{"formula": "orthorhombic ZnAlPO", "sg": "Pca2_1", "xc": "PBEsol", "formation enthalpy [eV/atom]": -1.07}
{"formula": "ε-InSe", "sg": "P-6m2", "observed": "InSe (R3m): formation enthalpy = -118 kJ/mol, or -0.6114 eV/atom (powder, 298 K, standard enthalpy from Barin's thermochemical tables)", "xc": "PET-MAD-S 1.6 (machine-learned potential)", "remark": "doubtful: it includes the strain energy of another functional's geometry", "formation enthalpy [eV/atom]": -0.68}
{"formula": "tetragonal ordered Hf0.5Ti0.5IrAgGa", "sg": "P-4m2", "xc": "r2SCAN", "formation enthalpy [eV/atom]": -0.41}
{"formula": "NaTlCdS2", "sg": "C2/m", "xc": "r²SCAN+SOC", "formation enthalpy [eV/atom]": -0.81}